First-principles data

According to GW (G0W0 from HSE06), Bi2Sb4O8BrCl (I4/mmm) (on the lattice of In2Sb4O8BrCl) has a theoretical Eg^dir of 2.813 eV.

According to GGA-PBEsol, L12 Fe3Pt (Pm-3m) (spins parallel) (remark: doubtful) has a DOS near EF (about ±0.2 eV) of 1.176 states/eV per atom and a near-EF spin polarization of -38.67 %.

According to rev-vdW-DF2, PbS (I4/mmm) has a theoretical E_gap of 0.4 eV. When PbS (phase not stated) is measured, the band gap is 0.41 eV (direct, bulk).

At the HSE06 hybrid DFT level, La3Au3Sb2AsH3 (R3) shows a conduction-band effective mass of 0.27 m_0.

At the HSE06+D3 level, SrBi2O4 (C2/m) (-1% biaxial strain in the (100) plane) shows a unit-cell parameter a of 19.75 Å, a cell length b of 4.270 Å, a length of lattice vector c of 6.204 Å, a crystal density of 7.271 g cm⁻³, an avg. NN distance rNN of 2.119 Å and a minimum distance from Bi to its nearest neighbors of 2.005 Å. As measured, SrBi2O4 (C2/m) has a = 19.301, b = 4.356, c = 6.105 Å (X-ray powder diffraction, on the paper's own axes). As measured, unstrained SrBi2O4 (C2/m) has a density of 7.392 g/cm³ (from XRD lattice parameters).

At the EAM (force field) level, AgCu2Al (Pm) shows a Voigt–Reuss–Hill shear modulus of 31.68 GPa, a VRH-averaged elastic modulus E of 87.23 GPa, a VRH Poisson's ratio of 0.377, an aggregate compressional wave velocity VP of 4.649 km/s, a shear sound speed (polycrystalline) of 2.068 km/s and a Debye temperature (elastic) of 283.7 K.

At the OFR2 level, CoAg2Ni6Cu6 (Fmm2) (at 6 GPa) shows a net magnetic moment μ of 0.3 μ_B/atom.

According to rVV10, Fe2Sb3 (R-3c) (-0.75% biaxial strain in the (0001) plane) has a theoretical E_gap of 0.0 eV.

At the WC level, L12 VPd3 (spins parallel) shows a net magnetic moment μ of 0.3 μ_B/atom.

According to HSE06 hybrid DFT, monoclinic Cu2SiS3 (Cc) has a theoretical Eg^dir of 2.599 eV. Experimentally, it has a band gap of 2.56 eV (powder).

According to GGA-PBEsol, MgZn2O3 (P3m1) (remark: doubtful) has a mean electronic dielectric constant ε∞ of 4.256 and a n∞ (orientational average) of 2.063.

According to GGA-PBEsol, ScOs2 (Fd-3m) (on the lattice of NpOs2) has a DOS near EF (about ±0.2 eV) of 1.042 states/eV per atom, a Voigt–Reuss–Hill shear modulus of 37.47 GPa, a VRH-averaged elastic modulus E of 105.8 GPa, an elastic stiffness c11 of 216.2 GPa, an elastic stiffness c12 of 191.1 GPa and an elastic stiffness c44 of 74.85 GPa.

At the PBEsol+DMFT level, Co3Ga (Pm-3m) (+1% biaxial strain in the (001) plane) shows a largest paramagnetic-state d-shell local moment at long times of 0.766 Bohr magnetons, a max. instantaneous d moment of 1.570 Bohr magnetons and an effective mass enhancement of 2.277.

According to MACE-MPA-0 (machine-learned potential), RhCo5 (P-62m) has a cell volume per atom of 12 Å^3/atom.

At the GGA-PBEsol level, Ag2LaYS4 (I-4m2) shows a frequency of the lowest Γ-point optical mode (negative values denote imaginary frequencies) of -40.05 1/cm.

According to rev-vdW-DF2, 1T-HfTe2 (P-3m1) (-1.6% uniaxial strain along [11-20]) has a DOS near EF (about ±0.2 eV) of 0.299 states/eV per atom, a Fermi velocity averaged over the Fermi surface of 4.849 10⁵ m/s, a strain energy per atom of 1.703 meV/atom and a tension-positive uniaxial stress of -1.109 GPa.

According to GGA-PBEsol, GeO2 (P2_1/c) has an average distance from the Ge site to its 4 nearest neighbors of 1.750 Å.

At the GGA-PBEsol level, Co2PtSiGe (Amm2) (at 2 GPa) shows a cell volume per atom of 14 Å^3/atom.

At the DFT-LDA level, In4BiSe3 (I4/mmm) shows a DOS near EF (about ±0.2 eV) of 0.377 states/eV per atom.

At the DFT-LDA level, Ta7Co (Pm-3) shows a DOS near EF (about ±0.2 eV) of 1.029 states/eV per atom.

According to r2SCAN meta-GGA, CaTiPb2O6 (P4mm) (+1.5% biaxial strain in the (001) plane) has a unit-cell parameter a of 3.964 Å, a length of lattice vector c of 8.901 Å, a crystal density of 7.104 g cm⁻³, an avg. NN distance rNN of 2.080 Å, a minimum distance from Ti to its nearest neighbors of 1.735 Å and a distance from Ti to its farthest first-shell neighbor of 1.735 Å.

According to GGA-PBEsol, Zr2OsCo (R-3m) (remark: not the ground state) has a net magnetic moment μ of 0.0 μ_B/atom.

According to r2SCAN meta-GGA, TiNb2Si2 (P4/mbm) (-1.5% biaxial strain in the (001) plane) has a unit-cell parameter a of 6.566 Å, a length of lattice vector c of 3.529 Å, a crystal density of 6.326 g cm⁻³, an avg. NN distance rNN of 2.489 Å, a minimum distance from Nb to its nearest neighbors of 2.562 Å and a distance from Nb to its farthest first-shell neighbor of 2.661 Å.

At the GGA-PBEsol level, Cu3Au-type TiPt3 (remark: doubtful) shows a DOS near EF (about ±0.2 eV) of 0.453 states/eV per atom.